We ran r2SCAN meta-GGA on IrTiSr$_3$O$_7$ (I4mm) and found that its Curie temperature is 126 K.
We ran r2SCAN meta-GGA on Ti2CrCu (P4/mmm) and found that its Curie temperature is 730 K, its mean field temperature is 1060 K, its Curie Weiss temperature is 1060 K and its magnon bandwidth is 439 meV.
When Al$_2$CoZr$_6$ (P$\bar{6}$2m) is calculated with r2SCAN meta-GGA, the Curie temperature is 18 K and the magnon bandwidth is 55 meV.
We ran r2SCAN meta-GGA on Co$_2$ScYGe$_2$ (P$\bar{3}$m1) and found that its Curie temperature is 123 K.
When RhPd7Pt4 (P-3m1) is calculated with r2SCAN meta-GGA, the Curie temperature is 352 K, the spin wave stiffness is 257 meV Å² and the exchange stiffness is 2.8 pJ/m.
When Zn$_3$Fe$_2$Hf$_3$ (P$\bar{6}$2m) is calculated with r2SCAN meta-GGA, the Curie temperature is 638 K, the spin wave stiffness is 548 meV Å² and the exchange stiffness is 5.4 pJ/m.
We ran r2SCAN+U on EuCa$_3$Cl$_4$F$_4$ (P4mm) and found that its Curie temperature is 1.3 K, its mean field temperature is 2.7 K, its Curie Weiss temperature is 2.7 K and its magnon bandwidth is 0.30 meV.
When NbInCsCl$_6$ (C2/c) is calculated with r2SCAN+rVV10, the Curie temperature is 5.7 K, the mean field temperature is 9.0 K, the magnon bandwidth is 9.5 meV, the spin wave stiffness is 25 meV Å² and the exchange stiffness is 0.04 pJ/m.
When Ru$_2$CoCr (P4/mmm) is calculated with r2SCAN meta-GGA, the Curie temperature is 1210 K, the mean field temperature is 1500 K, the Curie Weiss temperature is -43 K and the magnon bandwidth is 564 meV.
When AlSc$_5$Sb$_2$ (I4/mcm) is calculated with r2SCAN meta-GGA, the Curie temperature is 345 K, the spin wave stiffness is 505 meV Å² and the exchange stiffness is 4.4 pJ/m.
We ran r2SCAN meta-GGA on Cr2AsO6 (P42/mnm) and found that its Curie temperature is 153 K, its mean field temperature is 235 K, its Curie Weiss temperature is 235 K, its magnon bandwidth is 95 meV, its spin wave stiffness is 87 meV Å² and its exchange stiffness is 2.1 pJ/m.
We ran r2SCAN meta-GGA on ReCuCl$_6$ (C2/m) and found that its Curie temperature is 30 K, its mean field temperature is 86 K, its magnon bandwidth is 66 meV, its spin wave stiffness is 44 meV Å² and its exchange stiffness is 0.19 pJ/m.
When HfV4Mn5 (P4/mmm) is calculated with r2SCAN meta-GGA (remark: may be wrong, to judge by measurements), the Curie temperature is 2660 K, the mean field temperature is 3710 K, the Curie Weiss temperature is -5960 K, the magnon bandwidth is 872 meV, the spin wave stiffness is 5600 meV Å² and the exchange stiffness is 55 pJ/m.
We ran r2SCAN+U on Au$_5$Eu (P6/mmm) and found that its Curie temperature is 23 K, its mean field temperature is 25 K, its Curie Weiss temperature is 25 K and its magnon bandwidth is 2.1 meV. Measurements on it find a Curie temperature of 13 K.
We ran r2SCAN meta-GGA on TiVRhIn (F-43m) and found that its Curie temperature is 530 K, its mean field temperature is 710 K, its Curie Weiss temperature is 710 K, its spin wave stiffness is 351 meV Å² and its exchange stiffness is 6.6 pJ/m.
We ran r2SCAN meta-GGA on MnHf$_6$Te$_2$ (P$\bar{6}$2m) and found that its Curie temperature is 394 K.
We ran r2SCAN meta-GGA on CrCuSbO$_6$ (P4$_2$nm) and found that its Curie temperature is 156 K.
When ZnCrHf$_2$ (P4/mmm) is calculated with r2SCAN meta-GGA, the Curie temperature is 486 K, the mean field temperature is 716 K, the Curie Weiss temperature is 716 K and the magnon bandwidth is 473 meV.
When Bi$_2$ZnTi$_4$ (I4/mcm) is calculated with r2SCAN meta-GGA, the Curie temperature is 279 K, the mean field temperature is 424 K and the Curie Weiss temperature is 424 K.
We ran r2SCAN meta-GGA on NiV$_6$Sb (Pm$\bar{3}$) and found that its Curie temperature is 61 K, its mean field temperature is 89 K and its Curie Weiss temperature is 89 K.
When Mn$_3$Ni$_2$O$_8$ (Pmn2$_1$) is calculated with r2SCAN meta-GGA, the Curie temperature is 206 K, the mean field temperature is 316 K, the spin wave stiffness is 190 meV Å² and the exchange stiffness is 2.9 pJ/m.
When Ba2CaAsO6 (Fm-3m) is calculated with r2SCAN meta-GGA, the Curie temperature is 108 K, the spin wave stiffness is 611 meV Å² and the exchange stiffness is 1.7 pJ/m.
When EuRuCdH6 (F-43m) is calculated with r2SCAN+U, the Curie temperature is 11 K, the mean field temperature is 14 K, the Curie Weiss temperature is 14 K, the magnon bandwidth is 1.5 meV and the spin wave stiffness is 4.4 meV Å².
We ran r2SCAN meta-GGA on SnNi$_6$Y$_{12}$ (Im$\bar{3}$) and found that its Curie temperature is 8.9 K, its mean field temperature is 12 K, its Curie Weiss temperature is 12 K and its magnon bandwidth is 31 meV.